Calculations on CrMnCoSi in F-43m, No. 216 with r²SCAN yield a d ln μ/d ln V of the magnetic moment μ of 2.77 and a modulus of hydrostatic compression of 164 GPa.
Calculations on Mn<sub>2</sub>NiPtSb<sub>2</sub> in R3m, No. 160 with r²SCAN yield a d ln μ/d ln V of the magnetic moment μ of 0.30 and a modulus of hydrostatic compression of 113 GPa.
Calculations on CoPd5 in P-62m with r²SCAN yield a d ln μ/d ln V of the magnetic moment μ of 0.00 and a modulus of hydrostatic compression of 182 GPa.
With r²SCAN, we obtain for LaSc<sub>2</sub>Zn<sub>3</sub> in P4/mmm, No. 123 a d ln μ/d ln V of the magnetic moment μ of 1.47 and a modulus of hydrostatic compression of 67.3 GPa.
With r²SCAN, we obtain for A15 Cr<sub>3</sub>Ir a d ln μ/d ln V of the magnetic moment μ of 2.62 and a modulus of hydrostatic compression of 165 GPa.
With r²SCAN, we obtain for Sr<sub>12</sub>MgZn<sub>6</sub> in Im-3, No. 204 a d ln μ/d ln V of the magnetic moment μ of -0.62 and a modulus of hydrostatic compression of 17.9 GPa.
Calculations on CuRhAsO<sub>6</sub> in P-31c, No. 163 with r²SCAN yield a d ln μ/d ln V of the magnetic moment μ of 0.03 and a modulus of hydrostatic compression of 153 GPa.
Calculations on VO<sub>2</sub>(M2) in C2/m, No. 12 with r2SCAN+U yield a d ln μ/d ln V of the magnetic moment μ of 0.72 and a modulus of hydrostatic compression of 209 GPa. Experimentally, VO2 (C2/m) has a bulk modulus of 129.1 GPa (nanostructure, X-ray diffraction in a diamond anvil cell).
Calculations on Fe<sub>6</sub>GeB<sub>2</sub> in Immm, No. 71 with r²SCAN yield a d ln μ/d ln V of the magnetic moment μ of 0.85 and a modulus of hydrostatic compression of 181 GPa.
Calculations on Ba<sub>3</sub>CuFe<sub>2</sub>O<sub>9</sub> in P-3m1, No. 164 with r2SCAN+U yield a d ln μ/d ln V of the magnetic moment μ of 0.54 and a modulus of hydrostatic compression of 139 GPa.
With r²SCAN, we obtain for W2Co9Ni in P4/mmm a d ln μ/d ln V of the magnetic moment μ of 1.31 and a modulus of hydrostatic compression of 257 GPa.
With r²SCAN, we obtain for Co<sub>2</sub>AuAl<sub>3</sub> in P4/mmm, No. 123 a d ln μ/d ln V of the magnetic moment μ of 1.39 and a modulus of hydrostatic compression of 163 GPa.
Calculations on CaLa<sub>3</sub>GaSi<sub>3</sub> in Pmm2, No. 25 with r²SCAN yield a d ln μ/d ln V of the magnetic moment μ of 0.21 and a modulus of hydrostatic compression of 61.9 GPa.
With r²SCAN, we obtain for MnPt6Sn in P4/mmm a d ln μ/d ln V of the magnetic moment μ of 0.57 and a modulus of hydrostatic compression of 221 GPa.
Calculations on BaSr<sub>4</sub>Zn in P4/mmm, No. 123 with r²SCAN yield a d ln μ/d ln V of the magnetic moment μ of -0.07 and a modulus of hydrostatic compression of 14.2 GPa.
Calculations on Sc<sub>3</sub>Zr<sub>2</sub>Fe<sub>2</sub> in C2/m, No. 12 with r²SCAN yield a d ln μ/d ln V of the magnetic moment μ of 1.91 and a modulus of hydrostatic compression of 72.0 GPa.
Calculations on Ti<sub>5</sub>VZn<sub>4</sub> in P4/mmm, No. 123 with r²SCAN yield a d ln μ/d ln V of the magnetic moment μ of 1.53 and a modulus of hydrostatic compression of 124 GPa.
Calculations on FeCo<sub>2</sub>Pd<sub>6</sub> in C2/m, No. 12 with r²SCAN yield a d ln μ/d ln V of the magnetic moment μ of 0.08 and a modulus of hydrostatic compression of 173 GPa.
With r²SCAN, we obtain for Ti2PdPtGa2 in P-6m2 a d ln μ/d ln V of the magnetic moment μ of 3.14 and a modulus of hydrostatic compression of 153 GPa.
With r²SCAN, we obtain for Y3Co2Al5 in P4/mbm a d ln μ/d ln V of the magnetic moment μ of 6.07 and a modulus of hydrostatic compression of 87.0 GPa.
Calculations on Ti<sub>8</sub>Nb<sub>2</sub>Rh in C2/m, No. 12 with r²SCAN yield a d ln μ/d ln V of the magnetic moment μ of 7.50 and a modulus of hydrostatic compression of 129 GPa.
With r²SCAN, we obtain for RhCu<sub>2</sub>Au in P4/mmm, No. 123 a d ln μ/d ln V of the magnetic moment μ of 3.60 and a modulus of hydrostatic compression of 179 GPa.
With r²SCAN, we obtain for Sc<sub>6</sub>PdSb<sub>2</sub> in P-62m, No. 189 a d ln μ/d ln V of the magnetic moment μ of 0.69 and a modulus of hydrostatic compression of 78.4 GPa.
With r²SCAN, we obtain for YNi<sub>9</sub>In<sub>2</sub> in P4/mbm, No. 127 a d ln μ/d ln V of the magnetic moment μ of 1.81 and a modulus of hydrostatic compression of 156 GPa.